DFT results

At the DFT-PBEsol level, Mn₂FeGa (P4/mmm) shows a magnetic moment of 1.39 μB/atom. When Mn2FeGa (tetragonal Heusler (D0_22-type), I4/mmm) is measured, the saturation moment per atom is 0.1775 μB (5 K, magnetometry).
According to DFT-r2SCAN, SrCoPdGa (Pmm2) (superlattice period 1 + 1) has a magnetic moment of 0.33 μB/atom.